[DFT-r2SCAN] ScBO3 (scandium orthoborate) (#155): cell volume per atom = 10.2 Å³/atom [measured: ScBO3 (R-3c): volume = 9.93 Å³/atom (diffraction)]
[DFT-r2SCAN] Gd2UO3N2 (#166): cell volume per atom = 13.4 Å³/atom
[DFT-r2SCAN] CaFe2SnO6 (#15): cell volume per atom = 12.7 Å³/atom
[r2SCAN+rVV10] CaHg2I2 (#164): cell volume per atom = 38.1 Å³/atom
[HSEsol] CuHS (#19): cell volume per atom = 14.9 Å³/atom
[r2SCAN+U] Fe2B3O7(OH) (#42): cell volume per atom = 7.8 Å³/atom
[DFT-r2SCAN] YRe2Si2C (#123): cell volume per atom = 14.9 Å³/atom
[r2SCAN+U] U4O9 (tetrauranium enneaoxide) (#221): cell volume per atom = 12.3 Å³/atom
[DFT-r2SCAN] Cs2Sr2W2O9 (P-3m1): cell volume per atom = 15.2 Å³/atom
[DFT-r2SCAN] ScMgOsSn (#216): cell volume per atom = 18.1 Å³/atom
[r2SCAN+rVV10] KTaO2 (#166): cell volume per atom = 12.5 Å³/atom
[DFT-r2SCAN] Sr2CoWO6 (I4/m): cell volume per atom = 12.3 Å³/atom [measured: Sr2CoWO6 (P21/c): volume = 12.39 Å³/atom (diffraction)]
[r2SCAN+rVV10] Na3HoCl6 (P21/c): cell volume per atom = 24.0 Å³/atom [measured: volume = 25.39 Å³/atom (293 K, diffraction)]
[r2SCAN+U] Fe3ScO6 (#2): cell volume per atom = 11.6 Å³/atom
[DFT-r2SCAN] KAl(OH)4 (#88): cell volume per atom = 11.1 Å³/atom
[DFT-r2SCAN] Mn4O3 (#111): cell volume per atom = 12.9 Å³/atom